compound	space group	measured	functional	cell volume per atom [Å³/atom]
BiCuCr2O8	I-4m2	-	r2SCAN+U	13.0
YNiRh	Imma	-	r2SCAN meta-GGA	16.3
BaNi3Al2	P6/mmm	-	r2SCAN meta-GGA	16.6
Y3Ga2Al3	Cmcm	-	r2SCAN meta-GGA	21.5
Rh4CuGa5	P4/mmm	-	r2SCAN meta-GGA	13.5
Ra2SrBi2	Cmc21	-	r2SCAN+rVV10	48.3
C16H13BrN2O5Pd	P-1	-	r2SCAN+rVV10	10.3
Zr2NbTe6	C2/m	-	r2SCAN+rVV10	30.4
Hf3FeNi2	Cmmm	-	r2SCAN meta-GGA	15.8
CsCuF6	R-3m	-	r2SCAN meta-GGA	17.2
Sc3AsTe	P21/m	-	r2SCAN meta-GGA	22.7
LaPd5Si2	Immm	-	r2SCAN meta-GGA	17.0
Cs2HgNpBr6	Pmmn	-	r2SCAN+U	48.8
PrAlGe	I41md	volume 22.07 Å³/atom (diffraction)	r2SCAN meta-GGA	22.7
Ca3Mg2In	Cmmm	-	r2SCAN meta-GGA	30.0
C12H32S2Si4	P-1	-	r2SCAN+rVV10	9.8